{"formula": "Zr5Pt4Au", "sg": "P4/mmm", "xc": "LDA", "remark": "doubtful: it includes the strain energy of another functional's geometry", "formation energy [eV/atom]": -0.86}
{"formula": "AuCuIn2Si4", "sg": "P3m1", "xc": "PBEsol", "average volume per atom [Å³/atom]": 18.8}
{"formula": "Sr2TiRuO6", "sg": "P4/mmm", "case": "P4/mmm order with 67% unlike pairs", "xc": "PBEsol", "calculated E_gap [eV]": 0.00}
{"formula": "CoNi2Al", "sg": "P4/mmm", "case": "on the lattice of CoNi2Ga", "xc": "MS-B86bl", "density of states within about 0.2 eV of the Fermi energy [states/eV per atom]": 0.548, "Fermi velocity averaged over the Fermi surface [10⁵ m/s]": 2.962, "spin polarization around the Fermi energy [%]": -63.09, "largest local spin magnetic moment μ_spin [μ_B]": 1.667}
{"formula": "Fe5Pt2PdNi2", "sg": "P4/mmm", "xc": "PBEsol", "average volume per atom [Å³/atom]": 12.4}
{"formula": "Al3In3P2N3Sb", "sg": "Pmm2", "xc": "r²SCAN", "density of states within about 0.4 eV of the Fermi energy [states/eV per atom]": 0.221}
{"formula": "Sr2TeSe2", "sg": "I4/mmm", "case": "at 2 GPa", "xc": "LAK", "electron band mass [m0]": 0.34}
{"formula": "HfZrSnTe6", "sg": "P3m1", "xc": "r2SCAN-L", "remark": "doubtful: it includes the strain energy of another functional's geometry", "formation energy [eV/atom]": -0.70}
{"formula": "Zr2Ru3Ni", "sg": "R-3m", "xc": "rVV10", "average volume per atom [Å³/atom]": 16.3}
{"formula": "CsMnFeO6", "sg": "P312", "xc": "HSE06", "magnetization M [Bohr magnetons per atom]": 0.44}
{"formula": "LiScTaCoCu2Al3", "sg": "Pm", "xc": "PET-OMat-S (machine-learned potential)", "bulk modulus B0 [GPa]": 102}
{"formula": "CN6O", "sg": "Pnma", "case": "+0.75% biaxial strain in the (001) plane", "xc": "rev-vdW-DF2", "remark": "doubtful", "electron band mass [m0]": 3.22}
{"formula": "Np3Se4", "sg": "I-43d", "case": "+1.2% uniaxial strain along [001]", "xc": "MACE-MPA-0 (machine-learned potential)", "average volume per atom [Å³/atom]": 23.6, "measured": "unstrained Np3Se4 (I-43d): volume 24.56 Å³/atom (diffraction)"}
{"formula": "Mg3Hg3Se5Te", "sg": "P3m1", "xc": "PBEsol", "average volume per atom [Å³/atom]": 28.5}
{"formula": "MoCl3", "sg": "Pm-3m", "case": "at 1.5 GPa", "xc": "SCAN", "R at 589 nm [%]": 33.67, "n(589 nm)": 0.324, "extinction coefficient at 589 nm": 0.450, "n(193 nm)": 2.229}
{"formula": "BaIn6Si2", "sg": "P4/mmm", "xc": "PET-OMAD-S (machine-learned potential)", "average volume per atom [Å³/atom]": 25.3}